{"formula": "C14 ScMn2", "sg": "P63/mmc", "xc": "MACE-MPA-0 (a learned potential that was trained on PBE), at its own relaxed structure and not DFT's", "ΔHf [eV/atom]": -0.14}
{"formula": "Sr2YNbO6 (strontium yttrium niobate)", "sg": "#14", "xc": "RPBE", "ΔHf [eV/atom]": -2.92}
{"formula": "LuCo3", "sg": "#166", "xc": "optB88-vdW", "ΔHf [eV/atom]": -0.25}
{"formula": "tetragonal cadmium diphosphide", "xc": "r2SCAN+D4", "ΔHf [eV/atom]": -0.19}
{"formula": "rock-salt calcium telluride", "experiment": "formation enthalpy = -263.6 kJ/mol (B1, 298.15 K)", "xc": "LAK", "ΔHf [eV/atom]": -1.76}
{"formula": "Pd2ZrSn", "sg": "#225", "xc": "PET-OMATPES (a learned potential that was trained on r2SCAN), at its own relaxed structure and not DFT's", "ΔHf [eV/atom]": -0.76}
{"formula": "Cu3Au-type PtCu3", "experiment": "formation enthalpy = -43.19 kJ/mol (powder, direct synthesis calorimetry)", "xc": "BEEF-vdW", "ΔHf [eV/atom]": -0.14}
{"formula": "Cr2N", "sg": "P-31m", "experiment": "formation enthalpy = -30.5 kcal/mol (298 K)", "xc": "r2SCAN+D3", "ΔHf [eV/atom]": -0.47}
{"formula": "D022 VNi3", "xc": "BLYP", "ΔHf [eV/atom]": -0.24}
{"formula": "LaOs2", "sg": "P63/mmc", "xc": "MS2", "ΔHf [eV/atom]": 0.01}
{"formula": "Heusler Ni2VSn", "xc": "DFT-PBE", "ΔHf [eV/atom]": -0.11}
{"formula": "FeO", "sg": "Fm-3m", "experiment": "formation enthalpy = -272 kJ/mol", "xc": "BLYP", "ΔHf [eV/atom]": -0.97}
{"formula": "delta-caesium lead iodide", "experiment": "formation enthalpy = -538.9 kJ/mol (solution calorimetry in DMSO)", "xc": "DFT-HSE06", "ΔHf [eV/atom]": -1.15}
{"formula": "kagome Fe3Sn2", "xc": "rVV10", "ΔHf [eV/atom]": 0.06}
{"formula": "hexagonal perovskite Ba5Nb4O15", "xc": "vdW-DF-cx", "ΔHf [eV/atom]": -3.10}
{"formula": "bowieite (rhodium sesquisulfide)", "experiment": "formation enthalpy = -262.47 kJ/mol (298 K)", "xc": "r2SCAN+D3", "ΔHf [eV/atom]": -0.65}